First-principles data

Q: What does HSEsol give for the (112̄0) face of rhombohedral VTi₃CN₃ (R3m) (d_slab = 5.9 Å) (remark: doubtful: it includes the strain energy of another functional's geometry)?
A: The E_surf is 3.2 J/m².

Task: estimate the HSE result for orthorhombic Hg₃Pd₆Mg₃La₂Sr (F222).
Answer: electronic DOS in a window of about ±0.4 eV centered on the Fermi energy 0.415 states/eV per atom

Task: estimate the PBEsol+DMFT result for A15 AuNb₃.
Answer: largest local d moment surviving at long times in the paramagnet 0.203 Bohr magnetons and highest instantaneous on-site magnetic moment of the d electrons 1.758 Bohr magnetons

Task: estimate the r²SCAN result for P substituting for B in MgRh2PtB (P4/mmm) (1 in 8).
Answer: electronic DOS in a window of about ±0.4 eV centered on the Fermi energy 0.570 states/eV per atom

Task: estimate the r²SCAN result for Co-site Cu (site 2 of 2) in tetragonal Al₄NiCo₃ (P4/mmm) (1 of 12 replaced) (remark: doubtful: it includes the strain energy of another functional's geometry).
Answer: ΔE_sub 0.7 eV

Task: estimate the LDA result for a neutral Zn antisite on the Sn site in monoclinic SnZnCu₂O₄ (C2/m) (32-site supercell, all Δμ = 0 relative to the elemental phases) (remark: doubtful: it includes the strain energy of another functional's geometry).
Answer: formation energy 1.6 eV

Task: estimate the r2SCAN+rVV10 result for the (010) face of orthorhombic Sn₂Al₂GaRhSc₃ (Amm2) (d_slab = 6.0 Å) (remark: doubtful).
Answer: electronic DOS in a window of about ±0.2 eV centered on the Fermi energy 0.582 states/eV per atom

Q: What does MACE-MPA-0+D3(BJ) (machine-learned potential) give for a neutral Ta vacancy defect (site 1 of 2) in monoclinic Ta₂ScLuO₈ (P2) (24-site supercell, all Δμ = 0 relative to the elemental phases)?
A: The formation energy is 15.8 eV.

Task: estimate the r²SCAN result for the (101̄1) face of rhombohedral Co₆W₇ (R3̄m) (d_slab = 12.2 Å).
Answer: electronic DOS in a window of about ±0.2 eV centered on the Fermi energy 0.936 states/eV per atom

Task: estimate the MS-PBEl result for RuPt (R-3m) (remark: doubtful: it includes the strain energy of another functional's geometry).
Answer: enthalpy of formation 0.1 eV per atom

Task: estimate the BEEF-vdW result for monoclinic SnTa₂Te₆ (C2/m).
Answer: electronic DOS in a window of about ±0.4 eV centered on the Fermi energy 0.536 states/eV per atom

Task: estimate the SevenNet-0 (machine-learned potential) result for N-site C (site 3 of 4) in monoclinic ZrHf₆N₇ (C2/m) (1 of 21 replaced).
Answer: ΔE_sub 1.1 eV

Q: What does HISS give for the (112̄0) face of hexagonal AlHf₄C₂Se (P6̄m2) (d_slab = 8.3 Å)?
A: The work function φ is 3.4 eV.

Q: What does HSE give for orthorhombic GaPdPr (Pnma)?
A: The computed energy gap is 0.0 eV.

Task: estimate the rVV10 result for monoclinic TaSnTiS₆ (Cm).
Answer: electronic DOS in a window of about ±0.4 eV centered on the Fermi energy 0.334 states/eV per atom

Task: estimate the r2SCAN+rVV10 result for Cd substituting for In in YCo2In (Pmma) (1 in 8).
Answer: electronic DOS in a window of about ±0.4 eV centered on the Fermi energy 0.671 states/eV per atom, DOS spin polarization near EF -32.20 %, cell spin magnetic moment 26.26 Bohr magnetons and largest local magnetic moment (spin contribution) 1.908 Bohr magnetons

Q: What does r²SCAN give for a neutral N vacancy defect (site 3 of 3) in triclinic In₂NAs (P1) (24-site supercell, all Δμ = 0 relative to the elemental phases)?
A: The formation energy is 0.6 eV.

Task: estimate the HSE result for a neutral native Cs interstitial in double perovskite cesium sodium iron chloride (supercell size: 30 atoms).
Answer: cell spin magnetic moment 14 Bohr magnetons and largest local magnetic moment (spin contribution) 4.179 Bohr magnetons

Task: estimate the r²SCAN result for the (101) face of tetragonal Sc₆C₂Bi₃ (I4/mmm) (d_slab = 4.3 Å).
Answer: electronic DOS in a window of about ±0.2 eV centered on the Fermi energy 0.873 states/eV per atom

Task: estimate the HSE result for the (101̄0) face of rhombohedral Sn₂HfMg (R3̄m) (d_slab = 3.8 Å).
Answer: work function φ 4.1 eV

Task: estimate the GGA-PBEsol result for Fe-site Zr in L12 Fe₃Ge (with 8.33% zirconium).
Answer: electronic DOS in a window of about ±0.4 eV centered on the Fermi energy 0.933 states/eV per atom, DOS spin polarization near EF -37.01 %, cell spin magnetic moment 22.06 Bohr magnetons and largest local magnetic moment (spin contribution) 2.347 Bohr magnetons

Task: estimate the MS-B86bl result for the (001) surface of Hf2CrN3 (I4/mmm) (6.6 Å film) (remark: doubtful: it includes the strain energy of another functional's geometry).
Answer: E_surf 1.0 J/m²

Q: What does HSE give for Se substituting for S in PdS (P42/mmc) (12.5% Se)?
A: The computed max. energy gap near EF is 0.907 eV and the computed gap between the highest occupied and lowest unoccupied levels is 0.907 eV.
Measurements on undoped PdS (P42/m) find an optical gap of 1.6 eV (at an unstated temperature).

Task: estimate the r2SCAN+D3(BJ) result for hexagonal ZnCdMgSe₃ (P6₃mc).
Answer: cell volume per atom 26 Å³/atom

Q: What does MACE-MPA-0 (machine-learned potential) give for the (001) face of tetragonal yttrium orthoniobate (d_slab = 5.4 Å)?
A: The E_surf is 0.7 J/m².

Q: What does r²SCAN give for Zr2NiAsP (P63/mmc)?
A: The cell volume per atom is 17 Å³/atom.

Q: What does HSE give for the (001) face of orthorhombic Y₂GeSb (Cmcm) (d_slab = 4.1 Å) (remark: doubtful: it includes the strain energy of another functional's geometry)?
A: The E_surf is 1.0 J/m².

Task: estimate the r²SCAN result for trigonal TiSi₂C₃ (P3m1) (remark: doubtful).
Answer: directionally averaged hole effective mass (harmonic mean) 0.712 m0

Task: estimate the r²SCAN result for hexagonal ZnTi₂N (P6₃/mmc).
Answer: lattice parameter along the a axis 3.003 Å and cell parameter along the c axis 13.31 Å

Q: What does PET-OMAD-S (machine-learned potential) give for Ba3Au (Cmcm) (remark: doubtful: it relaxed to a cell whose proportions differ from the given one's by over 8%)?
A: The cell volume per atom is 44 Å³/atom.

Task: estimate the AM05 result for a neutral S vacancy defect (6-fold site) in hexagonal VNbNa₂S₄ (P6̄m2) (32-site supercell, all Δμ = 0 relative to the elemental phases) (remark: doubtful: it includes the strain energy of another functional's geometry).
Answer: formation energy 4.1 eV

Task: estimate the PBEsol+DMFT result for tetragonal NiCu₃Ca₂As₄ (P4̄m2).
Answer: largest local d moment surviving at long times in the paramagnet 0.152 Bohr magnetons and highest instantaneous on-site magnetic moment of the d electrons 0.976 Bohr magnetons